## beryllium sulphide in No. 164
r2SCAN+D3(BJ) results
average volume per atom: 16 A^3/atom

## Cu4Ag in No. 12
r2SCAN+rVV10+SOC results
average volume per atom: 12 A^3/atom

## ZrAgZn2 in No. 123
DFT (r2SCAN) results
average volume per atom: 17 A^3/atom

## Li2PtO2 in Immm
DFT (PBEsol) results
average volume per atom: 10 A^3/atom

## Nb2O2IBr3 in No. 1, +3% uniaxial deformation along [010]
CHGNet 0.3.0+D3(BJ) (machine-learned potential) results
remark: doubtful: it relaxed to a cell whose proportions differ from the given one's by over 8%
average volume per atom: 24 A^3/atom

## Ta2In in No. 139
DFT (PBEsol) results
average volume per atom: 19 A^3/atom

## CaAg5Ga in I-4m2
DFT (r2SCAN) results
average volume per atom: 19 A^3/atom

## coloradoite (mercuric telluride), +2% uniaxial deformation along [111]
PET-OMat-S (machine-learned potential) results
average volume per atom: 37 A^3/atom
expt.: unstrained HgTe (F-43m): volume = 33.85 Å³/atom (diffraction)

## wurtzite GaN in P63mc, +2.4% uniaxial strain along [11-20]
rMS-RPBEl results
average volume per atom: 12 A^3/atom
expt.: unstrained GaN (P63mc): volume = 11.52 Å³/atom (diffraction)

## barium cyanamide in No. 166
DFT (r2SCAN) results
average volume per atom: 20 A^3/atom

## Zn3Al in No. 12, ε_biax = +2% in the (010) plane
r2SCAN+D4 results
remark: doubtful: the k-mesh, or the interpolation on it, may be too coarse
average volume per atom: 15 A^3/atom

## Sn2BiSbSe5 in No. 160
vdW-DF-cx results
average volume per atom: 28 A^3/atom

## Cd2Hg2SeTe3 in No. 25
DFT-LDA results
average volume per atom: 32 A^3/atom

## cadmium diarsenide in No. 98, ε_biax = -3% in the (110) plane
DFT (r2SCAN) results
average volume per atom: 24 A^3/atom

## Pb2CrO4 in No. 139
HISS results
average volume per atom: 13 A^3/atom

## Ge3Si in No. 51, ε_biax = -1.5% in the (010) plane
rVV10 results
average volume per atom: 23 A^3/atom

## PbLaAgSeTe2 in No. 63
hybrid DFT (HSE06) results
average volume per atom: 30 A^3/atom

## NaLiCdO2 in No. 156
r2SCAN+D4 results
average volume per atom: 12 A^3/atom

## ZrGaAl2 in No. 139, at p = 20 GPa
DFT (PBEsol) results
average volume per atom: 15 A^3/atom

## Sc3Pd2Au in P4/mmm
r2SCAN+rVV10 results
average volume per atom: 18 A^3/atom

## sulfur(IV) oxide in No. 1, at p = 2 GPa
HSE06+D3 results
average volume per atom: 16 A^3/atom
expt.: SO2 (Aea2) at ambient pressure: volume = 18.45 Å³/atom (143 K, diffraction)

## Ta3W3Li4 in No. 38
DFT (r2SCAN) results
average volume per atom: 17 A^3/atom

## Au2InGaSe4 in No. 121
DFT-LDA results
average volume per atom: 25 A^3/atom

## V4C3 in No. 65
DFT (PBEsol) results
average volume per atom: 10 A^3/atom